guanine (C5H5N5O) (P21/c): theory against experiment

Volume: measured: 9.55 Å³/atom (293 K, diffraction); 8.75 Å³/atom (120 K, diffraction) | calculated: r2SCAN+rVV10 8.5 Å³/atom